DFT results

crystal, symmetry, system, theory, average volume per atom [Å³ per atom], lab value
O2 Sn1 Zn1, "P4mm, No. 99", pressurized to 4.5 GPa, rVV10, 15.2, -
Ag3Cu3Sn2, Pmm2, -2% biaxial strain in the (001) plane, DFT (PBEsol), 15.9, -
Br1 F2 N1 Y2, "P6̄m2, No. 187", pressurized to 3 GPa, DFT-LDA, 16.3, -
Cd1 O3 Sn2, "P4/nmm, No. 129", -, DFT-LDA, 17.7, -
ordered Mg₀.₅Zn₀.₅Se, "P4̄m2, No. 115", biaxially strained by +0.5% in the (100) plane, PET-MAD-S 1.6 (machine-learned potential), 24.6, -
Ge1 Pt1 Zr1, "F4̄3m, No. 216", -, DFT-LDA, 18.9, "Ge1 Pt1 Zr1 (Pnma): volume 16.91 Å³/atom (295 K, diffraction)"
ordered ZnS₀.₈₇₅Se₀.₁₂₅, "P3m1, No. 156", -, DFT-LDA, 18.8, -
Ba2 Cu1 Te3, "P6̄, No. 174", -, SevenNet-0 (machine-learned potential), 48.0, -
α-Ta, -, biaxially strained by +1.5% in the (001) plane, DFT (PBEsol), 17.9, unstrained Ta (Im-3m): volume 18.06 Å³/atom (diffraction)
rock-salt AgBr, Fm-3m, -, LAK, 26.3, volume 24.07 Å³/atom (diffraction)
ordered LiTa₀.₅Nb₀.₅O₃, "R3, No. 146", biaxially strained by +2% in the (0001) plane, CHGNet 0.3.0 (machine-learned potential), 11.3, -
Pb2 Sn1 Te4, "Ama2, No. 40", -, AM05, 34.6, -
Lu6ZnSnC2, P4/mmm, -, PET-MAD-S 1.6 (machine-learned potential), 20.7, -
Hg1 Pt1, "P4/mmm, No. 123", -, r2SCAN meta-GGA, 17.8, volume 16.88 Å³/atom (diffraction)
CdZnS2, P3m1, -, DFT (PBE), 23.1, -
Ba2YZn4O8, Cmmm, -, MACE-MPA-0 (machine-learned potential), 14.5, -
ordered NaCl₀.₂Br₀.₈, "I4/mmm, No. 139", -, PBEsol+D3, 24.7, -
Be, "P6₃/mmc, No. 194", -, r2SCAN meta-GGA, 7.9, volume 8.11 Å³/atom (diffraction)
C7 Ta5 Zr2, "C2/m, No. 12", uniaxial strain ∥ [001]: +0.8%, MACE-MPA-0 (machine-learned potential), 11.7, -
Al4 Co1 Mn1 Ni4, "P4mm, No. 99", biaxially strained by +1% in the (001) plane, DFT (PBE), 12.2, -
N2 O1 Si2, "Cmc2₁, No. 36", biaxially strained by -1.2% in the (001) plane, DFT (PBE), 12.0, unstrained N2 O1 Si2 (Cmc21): volume 11.76 Å³/atom (diffraction)
CuInGeS4, I-4, -2.4% biaxial strain in the (001) plane, CHGNet 0.3.0 (machine-learned potential), 22.6, -
As1 Zr1, "P6₃/mmc, No. 194", initially NiAs-type, DFT (PBE), 21.0, -
Hf1 N3 Zr2, "P6̄m2, No. 187", biaxially strained by +1% in the (0001) plane, PET-OMAD-S (machine-learned potential), 11.8, -